First-principles data

r2SCAN predicts that a neutral N vacancy in Li4MgZr3N6 [P3m1] has a change in net spin moment caused by a single vacancy of 0.00 μ_B.

r2SCAN predicts that TaZr3Hf2C3N3 [P2/m] has a magnetization M of 0.00 μB/atom.

r2SCAN+rVV10 gives Sc2KO2N [P-3m1] a magnetization M of 0.00 μB/atom.

r2SCAN predicts that FeMnYO4 [P21/c] has a volume of 12.6 Å³/atom.

PBEsol predicts that Nb2Ti2N5 [Cmcm] has a magnetization M of 0.00 μB/atom.

r2SCAN gives TcMo2TaSc17O36 [P1] a G-modulus of 82 GPa and a modulus of elasticity in tension of 214 GPa.

RPBE gives MnCo2Ge(110) surface [Fm-3m] an adsorption energy of atomic hydrogen at the GGA-RPBE level of -0.74 eV.

r2SCAN+rVV10 gives BeBaO2 [Cmce] a volume of 12.8 Å³/atom.

HSE06 predicts that AgCsTe [R-3] has a theoretical smallest direct band-gap energy E_g,dir of 2.10 eV and a theoretical energy gap including spin-orbit interaction of 1.89 eV.

r2SCAN gives hcp Tc (nonmagnetic calculation) a volume of 14.2 Å³/atom. Experimentally, Tc (P63/mmc) has a volume of 14.30 Å³/atom (diffraction).

r2SCAN+rVV10 predicts that MgPt3TlSb [P63/mmc] has a volume of 20.3 Å³/atom.

r2SCAN gives RhAcSi3(101) surface [Cmcm] a surface energy per unit area of 1.20 J m⁻².

r2SCAN predicts that the (10-11) surface of La3TaSeS6 [P63] has a surface energy per unit area of 0.49 J m⁻².

PBEsol gives Ti2PSe2(0001) surface [R-3m] an electron work function of 5.37 eV.

r2SCAN+rVV10 gives Sc3RbO5(51-2) surface [C2/m] a surface energy per unit area of 0.93 J m⁻².

r2SCAN predicts that InIr2La2 [P4/mbm] has a bulk modulus B_0 of 88 GPa.

r2SCAN gives Au21Ag12Pt2Pd [P-3m1] a formation enthalpy of -0.05 eV per atom.

r2SCAN predicts that Ru2Ba5O10 [P63/mmc] has a bulk modulus B_0 of 89 GPa.

r2SCAN predicts that Ni2CoW(101) surface [I4/mmm] has a surface energy per unit area of 2.95 J m⁻².

r2SCAN predicts that ThZnN2 [Pnma] has a magnetization M of 0.00 μB/atom.

r2SCAN predicts that Al2HfSc2C4 [R-3m] has a density of 5.65 g/cm³, a decomposition energy ΔE_d (compound minus competing phases) of 3 meV/atom, a cohesive energy of the solid of 6.49 eV per atom and a Fermi-level density of states of 0.12 per eV per atom.

HSE06+D3 gives γ-In2Se3 a magnetization M of 0.00 μB/atom.

HSE06+D3 gives BSe [R-3m] a magnetization M of 0.00 μB/atom.

r2SCAN predicts that WGe2 [I4/mmm] has a G-modulus of 154 GPa and a modulus of elasticity in tension of 365 GPa.

r2SCAN+U+rVV10 gives Co2ReO7H3 [P-3] a theoretical smallest direct band-gap energy E_g,dir of 2.73 eV.

r2SCAN+rVV10 predicts that Cu2CaS2 [P-3m1] has a volume of 16.9 Å³/atom.

r2SCAN gives BaCN2 [R3c] a volume of 19.8 Å³/atom.

r2SCAN gives RhSi [Pnma] a current spin polarisation (positive for majority spin) of 0.00 %, a minimum plasma frequency over all directions of 1.24 eV, a max. eigenvalue of the ω_p tensor of 3.45 eV, a ρ × λ of 29.4 10⁻¹⁶ Ω m², a minimum ρλ over the transport axes of 16.6 10⁻¹⁶ Ω m² and a resistivity–mean free path product along the least favorable axis of 101.5 10⁻¹⁶ Ω m².

r2SCAN+U predicts that PrBi8Fe7B16O48 [R3] (remark: 4f levels left out) has a theoretical band gap of 2.18 eV.

GW (G₀W₀@r2SCAN) predicts that Sc2(CN2)3 [R-3c] has a theoretical band gap of 5.58 eV.

r2SCAN gives the (001) surface of W2MoZn [P4/nmm] an electron work function of 4.29 eV.

LDA predicts that TiZrC2 [R-3m] has a formation enthalpy of -0.87 eV per atom.